DFT results

Experimentally, CdSe (wurtzite, P63mc) has an ionisation energy of 6.62 eV ((110) face, photothreshold). According to DFT-PBEsol, a (110)-oriented cubic CdSe surface (space group F-43m, cubic) (t_film = 10.7 Å) has an ionization potential of 5.65 eV.
At the BLYP level, a (11-20)-oriented trigonal Al2NP surface (space group P3m1, trigonal) (t_film = 7.0 Å) shows an ionization potential of 4.96 eV.
At the HSE06@PBE level, a (11-20)-oriented rhombohedral GaBN2 surface (space group R3m, rhombohedral) (t_film = 7.2 Å) shows an ionization potential of 6.00 eV.
According to PBE+D3(BJ), neutral antisite Bi on the Sb sublattice (Bi_Sb) in a sheet of BiSbTe3 (cell size N_atoms = 20) has an ionization potential of 5.15 eV.
At the DFT-r2SCAN level, a (11-20)-oriented trigonal AlGa2AsSb2 surface (space group P3m1, trigonal) (t_film = 6.4 Å) shows an ionization potential of 5.09 eV.
According to PW91, a (100)-oriented orthorhombic Al2GaAs3 surface (space group Imm2, orthorhombic) (t_film = 6.0 Å) has an ionization potential of 5.16 eV.
Experiment gives the (110) surface of InP (F-43m) an ionisation energy of 5.69 eV ((110) face, photoelectric threshold). At the DFT-PBE level, the (110) surface of zinc-blende InP (space group F-43m) (4.2 Å film) shows an ionization potential of 5.23 eV.
As measured, MoS2 (2H monolayer, P63/mmc) has an ionisation energy of 6.02 eV (monolayer, UPS). According to DFT (LDA), a sheet of 3R-MoS2 (space group R3m) (3 layers) (remark: doubtful) has an ionization potential of 5.61 eV.
According to DFT-r2SCAN, a (10-11)-oriented trigonal Cd2BaP2 surface (space group P-3m1, trigonal) (t_film = 3.4 Å) has an ionization potential of 4.01 eV.
At the HSEsol level, a thin film exposing the (010) face of ordered Sn0.5Si0.5O2 (~10 Å thick ({110} of the parent tetragonal lattice)) shows an ionization potential of 8.19 eV.
At the RPBE level, a (001)-oriented surface of karrooite (Ti2MgO5) (t_film = 10.1 Å) shows an ionization potential of 6.01 eV.
At the revPBE+D3(BJ) level, a (010)-oriented orthorhombic ordered Ga0.5Al0.5P surface (space group Pmc21, orthorhombic) (t_film = 6.7 Å) shows an ionization potential of 5.49 eV.
According to PBEsol0, a 2D form of orthorhombic Ga2AlN3 (space group Fmm2, orthorhombic) (3L) has an ionization potential of 6.69 eV.
According to DFT-r2SCAN, a 2D form of TiHfSiGeTe8 (remark: doubtful) has an ionization potential of 4.94 eV.
At the rev-vdW-DF2 level, a 2D form of monoclinic PtSnS4 (space group P2/m, monoclinic) (1L) shows an ionization potential of 6.36 eV.
At the PBE+D3(BJ) level, a (100)-oriented θ-Al2O3 surface (space group C2/m, monoclinic) (t_film = 17.4 Å) shows an ionization potential of 6.83 eV.
At the HSE06@PBE level, the (010) surface of InGaAl2P4 (space group Cm) (5.9 Å film) shows an ionization potential of 5.95 eV.
At the DFT-PBEsol level, a (100)-oriented orthorhombic SnLiSb surface (space group Cmc21, orthorhombic) (t_film = 8.5 Å) shows an ionization potential of 4.34 eV.
According to PBE+D3(BJ), a 2D form of monoclinic ordered InSe0.625S0.375 (space group Cm, monoclinic) (1L) has an ionization potential of 6.10 eV.
According to rSCAN, a (100)-oriented orthorhombic ordered AlP0.5As0.5 surface (space group Pmn21, orthorhombic) (t_film = 7.9 Å) has an ionization potential of 5.90 eV.
At the DFT (LDA) level, a (0001)-oriented rhombohedral GaInO3 surface (space group R-3, rhombohedral) (t_film = 4.7 Å) shows an ionization potential of 5.74 eV.
According to DFT-PBE, a (100)-oriented orthorhombic NbTaO5 surface (space group Pmn21, orthorhombic) (t_film = 5.8 Å) has an ionization potential of 6.19 eV.
At the DFT-PBE level, a sheet of MnBi2Se2Te2 (space group R-3m) (2 layers) shows an ionization potential of 5.02 eV.
At the DFT-r2SCAN level, a (11-20)-oriented CuPt-ordered In0.5Ga0.5Sb surface (t_film = 9.1 Å) shows an ionization potential of 4.79 eV.
At the DFT-PBE level, a 2D form of Bi2Sb4Te5Se4 (remark: doubtful) shows an ionization potential of 5.27 eV.
At the WC level, the (110) surface of zinc-blende SiGe (space group F-43m) (11.9 Å film, hydrogen-capped) shows an ionization potential of 4.49 eV.
At the BLYP level, a (100)-oriented orthorhombic HfGeO4 surface (space group Cmmm, orthorhombic) (t_film = 16.5 Å) shows an ionization potential of 7.63 eV.
At the PBE0@PBE level, the (11-20) surface of Mg2CdZnO4 (space group P3m1) (6.6 Å film) shows an ionization potential of 7.29 eV.
At the DFT-PBEsol level, a (11-20)-oriented rhombohedral BiNaS2 surface (space group R-3m, rhombohedral) (t_film = 4.0 Å) shows an ionization potential of 4.87 eV.
According to DFT-r2SCAN, a (100)-oriented tetragonal Ti2CaSrO6 surface (space group I-42m, tetragonal) (t_film = 8.2 Å) has an ionization potential of 6.39 eV.
At the DFT-PBE level, a (001)-oriented monoclinic ordered Sn0.25Si0.25Ge0.5 surface (space group C2/m, monoclinic) (21.3 Å slab, dangling bonds saturated with H) shows an ionization potential of 4.41 eV.
According to r²SCAN+rVV10, a (010)-oriented monoclinic HgP4 surface (space group P21/c, monoclinic) (t_film = 15.6 Å) has an ionization potential of 5.14 eV.